First-principles data

We ran r²SCAN on CaLaY2Te4 (space group Imma) (Imma order with 62% unlike pairs) and found that its volumetric mass density is 5.755 g/cc, its mean NN distance is 3.142 Å, its cell parameter a is 8.889 Å, its unit cell dimension b is 12.61 Å and its lattice constant c is 8.930 Å.

We ran r²SCAN on GeCu₂O₄ (space group #15) ((110)-plane biaxial strain: -1%) and found that its largest atomic spin magnetic moment is 0.666 μB, its strain energy is 1.453 meV/atom and its mean in-plane stress (negative in compression) is -1.677 GPa. In the lab, unstrained GeCu2O4 (I41/amd) shows an ordered moment of 0.89 μB (for Cu, 2 K, neutron powder diffraction).

When ZnMg₂CdTe₄ (space group #25) is calculated with MS1, the calculated minimum direct energy gap is 1.873 eV.

We ran OFR2 on Cd5S2Se2Te (space group C2/m) and found that its density of electronic states g(E) within roughly 0.2 eV on either side of the Fermi level is 0.099 states/eV per atom.

When Au5In2 (space group Cccm) is calculated with WC (remark: doubtful: it includes the strain energy of another functional's geometry), the formation energy per atom is -0.13 eV atom⁻¹.

When NiAs-type scandium monotelluride (+2.25% shear deformation between [11̄00] and [112̄0]) is calculated with PBEsol, the density of electronic states g(E) within roughly 0.2 eV on either side of the Fermi level is 0.794 states/eV per atom, the strain energy is 1.262 meV/atom and the τ is 0.714 GPa.

When Ba3Sc2HfO9 (space group P-3m1) (+1% biaxial strain in the (0001) plane) is calculated with vdW-DF-cx, the density of electronic states g(E) within roughly 0.4 eV on either side of the Fermi level is 0.800 states/eV per atom, the strain energy is 1.957 meV/atom and the mean in-plane stress (negative in compression) is 2.370 GPa.

We ran HSEsol on thiospinel copper thiochromite (I41/amd starting geometry) and found that its calculated band gap is 0.00 eV. In the lab, it shows a band gap of 0 eV (spinel, metallic, no gap).